First-principles data

When BaC2MgO6 (R-3m) is measured, the volume is 12.21 Å³/atom (diffraction).
Q: What does LDA give for norsethite BaC2MgO6 [R-3m] (geometry optimized from trigonal R32)?
A: The volume is 11.5 Å³/atom.

Task: estimate the MACE-MPA-0 (machine-learned potential) result for BaO6PbTi2 [Pmm2] (remark: doubtful: it relaxed to a cell whose proportions differ from the given one's by over 8%).
Answer: volume 13.9 Å³/atom

Q: What does PET-OMat-S (machine-learned potential) give for BaMnSn2 [I4/mmm]?
A: The volume is 31.7 Å³/atom.

Q: What does GGA-PBEsol give for C4NbTa2Ti [Cmmm] (+1.6% biaxial strain parallel to (001))?
A: The volume is 11.0 Å³/atom.